BP [P6̄m2], uniaxial ε_[11̄00] = -3%, ε_⊥ = 0 by LMBJ -> calculated band gap 0.96 eV; vs experiment: unstrained BP (F-43m): band gap 2.0 eV (300 K)
Sn₄Cd₃ZnSc₄ [Imm2] by HSEsol (remark: doubtful: it relaxed to a cell whose proportions differ from the given one's by over 8%) -> calculated band gap 0.00 eV